Calculations on HfSi4C5 (R3m) with PET-OMat-S (machine-learned potential) (remark: without LO-TO splitting) yield a top optical phonon of 868 cm⁻¹.

Calculations on tetragonal Ga3AsSb2 (#119) (lattice fixed to that of In3AsSb2) with PBEsol (remark: without LO-TO splitting) yield a top optical phonon of 186 cm⁻¹.

With MACE-MPA-0 (machine-learned potential), we obtain for HfWSe8 (P422) (remark: without LO-TO splitting) a top optical phonon of 198 cm⁻¹.

Calculations on ScBN2 (R-3m) with SevenNet-0 (machine-learned potential) (remark: without LO-TO splitting) yield a top optical phonon of 845 cm⁻¹.

With PW91, we obtain for a nanosheet of PtS2 (remark: without LO-TO splitting) a top optical phonon of 329 cm⁻¹.

Calculations on monoclinic BaZnOSe (#6) with SevenNet-l3i5 (machine-learned potential) (remark: without LO-TO splitting) yield a top optical phonon of 530 cm⁻¹.

Calculations on PtInTl (F-43m) with PBEsol (remark: without LO-TO splitting) yield a top optical phonon of 124 cm⁻¹.

Calculations on GeSSe (C2/m) with PET-MAD-S 1.6+D3(BJ) (machine-learned potential) (remark: without LO-TO splitting) yield a top optical phonon of 358 cm⁻¹.

With PBEsol, we obtain for a nanosheet of As2O3 (remark: without LO-TO splitting) a top optical phonon of 814 cm⁻¹.

Calculations on Si2GeSn (P3m1) (-1.5% biaxial strain in the (0001) plane) with PET-OMAD-S (machine-learned potential) (remark: without LO-TO splitting) yield a top optical phonon of 382 cm⁻¹.

With PET-MAD-S 1.6 (machine-learned potential), we obtain for monoclinic Cd6Se5Te (#8) (remark: without LO-TO splitting) a top optical phonon of 190 cm⁻¹.

Calculations on monoclinic Cd2Sn2GeO8 (#12) with MACE-MPA-0 (machine-learned potential) (remark: without LO-TO splitting) yield a top optical phonon of 699 cm⁻¹.

Calculations on HfNF (F-43m) (-3.6% uniaxial strain along [111]) with PBEsol (remark: without LO-TO splitting) yield a top optical phonon of 562 cm⁻¹.

With PBEsol, we obtain for ZnSiN2 (P3m1) (+3.6% biaxial strain in the (0001) plane, other dimensions held) (remark: without LO-TO splitting) a top optical phonon of 946 cm⁻¹.

Calculations on MgZnSiO4 (Imma) with rigid-ion Morse (force field) (remark: without LO-TO splitting) yield a top optical phonon of 885 cm⁻¹.

With MACE-MPA-0 (machine-learned potential), we obtain for monoclinic Mn2Fe3Ni5 (#10) (remark: without LO-TO splitting) a top optical phonon of 259 cm⁻¹.

Calculations on CaO with r2SCAN (remark: without LO-TO splitting) yield a top optical phonon of 292 cm⁻¹. In experiments on it, the highest zone-centre phonon is 311 cm⁻¹.

With PET-OMat-S (machine-learned potential), we obtain for tetragonal WRuO4 (#113) (remark: without LO-TO splitting) a top optical phonon of 778 cm⁻¹.

With MACE-MPA-0 (machine-learned potential), we obtain for CuGaO2 (P3m1) (remark: without LO-TO splitting) a top optical phonon of 556 cm⁻¹. In the lab, CuGaO2 (rhombohedral delafossite, R-3m) shows a highest zone-centre phonon of 729 cm⁻¹ (Raman spectroscopy).

Calculations on CuAu-ordered GaAlN2 (#115) (biaxially strained by +2% in the (001) plane) with vdW-DF (remark: without LO-TO splitting) yield a top optical phonon of 637 cm⁻¹.

With LDA, we obtain for rock-salt YAs (Fm-3m) (remark: without LO-TO splitting) a top optical phonon of 195 cm⁻¹.

Calculations on monoclinic Pb4GeSe3Te2 (#8) (lattice fixed to that of Pb4SnSe3Te2) with PBE (remark: without LO-TO splitting) yield a top optical phonon of 171 cm⁻¹.

Calculations on Ca2PbZrO6 (Fm-3m) with PBEsol (remark: without LO-TO splitting) yield a top optical phonon of 831 cm⁻¹.

With r2SCAN, we obtain for a nanosheet of SnSeTe (remark: without LO-TO splitting) a top optical phonon of 219 cm⁻¹.